DFT results

| compound | symmetry | system | functional | result | lab value |
|---|---|---|---|---|---|
| KNbS5 | P2_1/c | - | r²SCANh | computed band gap 2.18 eV | - |
| PbNi2V2O8 | I4_1cd | - | r²SCAN+U | density 5.83 g/cm³; energy above competing phases -12 meV/atom | - |
| Hf3ZrN | Pm | - | r²SCAN | phonon-limited resistivity at 300 K along the best direction in r2SCAN 34.46 μΩ cm; ratio of the highest to the lowest resistivity by direction in r2SCAN 4.28; phonon-limited resistivity at 77 K by Ziman's formula in r2SCAN 7.93 μΩ cm; rise of the phonon-limited resistivity with temperature at 300 K in r2SCAN 0.368 % per K; Drude lifetime of the electrons at 300 K 16.98 fs; plasma energy in r2SCAN 2.38 eV | - |
| Sc5Ru | C2/m | - | r²SCAN | volume 22.2 Å³/atom | - |
| HfNb3C4 | Cmmm | - | r²SCAN | shear modulus 211 GPa; Young's modulus 512 GPa | - |
| Ca2ZnP2 | Cmc21 | - | Boltzmann equation in r²SCAN+rVV10 | share of the lattice thermal conductivity that is tunnelling between modes at 300 K by the Boltzmann equation in r2SCAN 6.01 %; ratio of the best direction's lattice thermal conductivity to the worst's at 300 K by the Boltzmann equation in r2SCAN 2.12; lattice thermal conductivity in its worst direction at 300 K by the Boltzmann equation in r2SCAN 2.12 W/(m K); mean width of the phonons, as a share of their frequency, at 300 K by the Boltzmann equation in r2SCAN 1.85 %; mean lattice thermal conductivity at 300 K by the Boltzmann equation in r2SCAN 3.24 W/(m K) | - |
| alpha-SrGeO3 | - | - | the Bethe-Salpeter equation (on r²SCAN's bands, from G0W0's gap) | computed photon energy of the first bright exciton (counted from G0W0's gap) 5.88 eV | - |
| Cs2Te3 | Pnma | - | HSEsol | computed band gap 1.43 eV | - |
| LaMg2Ni9 | R-3m | (11-23) surface | r²SCAN | surface energy 1.85 J/m2 | - |
| Ta2PtBe2 (221) | P4/mbm | - | r²SCAN | surface energy 3.11 J/m2 | - |
| CuCr2Se4 | Fd-3m | - | r²SCAN | net moment 0.75 μB/atom | saturation moment per atom = 0.7243 μB (single crystal, saturation magnetization) |
| MnCo2Al4 | I4/mmm | - | r²SCAN, with independent particles | film's extinction coefficient k at 193 nm 2.57; film's refractive index n at 193 nm 1.69 | - |
| CsMg4P3 | P4/mmm | - | r²SCAN | lattice thermal conductivity in its best direction at 300 K by the Boltzmann equation in r2SCAN 4.71 W/(m K); rise in the lattice thermal conductivity in r2SCAN at 300 K with one isotope of each element 2.01 % | - |
| Sr2CuGa3 | P6/mmm | - | r²SCAN | bulk modulus 48 GPa | - |
| Sr6CdZr(BO3)6 | R-3 | - | r²SCAN | net moment 0.00 μB/atom | - |
| α-GeTe (11-20) | - | - | r²SCAN+D4 | surface energy 0.47 J/m2 | - |
| Zr6ON2 (11-22) | P-31m | - | r²SCAN | surface energy 1.90 J/m2 | - |
| Cu2CdIn2Se5 | C222_1 | - | HSE | energy of formation -0.62 eV/atom | - |
| wurtz-stannite AgCd2GaS4 | - | - | r²SCAN | lattice thermal conductivity along c at 300 K by the Boltzmann equation in r2SCAN 2.06 W/(m K) | - |
| TaTc | Pm-3m | - | r²SCAN | bulk modulus 273 GPa | - |
| orthorhombic MgSiN2 | Pna21 | - | strained cells' stresses (r²SCAN) | longitudinal modulus, as AMSET was given it 338 GPa | - |
| Ag2ZnSiO4 | Pc | - | DD-RSH-CAM with spin-orbit coupling | computed band gap 3.64 eV | - |
| Pb(HCO2)2 | P2_12_12_1 | - | r²SCAN+rVV10 | net moment 0.00 μB/atom | - |
| MgFe2PdO6 | R3 | - | r²SCAN | volume 10.2 Å³/atom | - |
| Hf5ZrN5 | C2/m | - | r²SCAN | energy of formation -1.77 eV/atom | - |
| RbGa(SeO4)2 | P321 | - | r²SCAN+rVV10 | computed band gap 3.52 eV | - |
| CuHg2AlTe4 | I-42m | - | HSE | computed least direct gap 0.98 eV; computed band gap with spin-orbit coupling 0.71 eV | - |
| SrCr2O4 | Pmmn | (201) surface | r²SCAN | surface energy 1.31 J/m2 | - |
| Cu2MgO4 | I41/amd | - | Boltzmann equation in the hybrid HSE06 | share of the lattice thermal conductivity that is tunnelling between modes at 300 K by the Boltzmann equation in HSE06 2.22 %; ratio of the best direction's lattice thermal conductivity to the worst's at 300 K by the Boltzmann equation in HSE06 7.28; lattice thermal conductivity in its worst direction at 300 K by the Boltzmann equation in HSE06 6.53 W/(m K); mean width of the phonons, as a share of their frequency, in HSE06 at 300 K 0.9 %; mean lattice thermal conductivity in HSE06 at 300 K 33.85 W/(m K) | - |
| CaZrTi2O7 | P-1 | - | HSE | computed least direct gap 4.72 eV; computed band gap with spin-orbit coupling 4.66 eV | - |
| Zr5In2C3 (01-12) | R-3m | - | r²SCAN | surface energy 1.81 J/m2 | - |
| ScOsGe | P-62m | gap: HSE06, wavelength: 365, period: 100, width: 30, height: 200 | Meep, on r²SCAN | wire-grid extinction ratio at 365 nm 60.7 dB; wire-grid transmittance at 365 nm 53 % | - |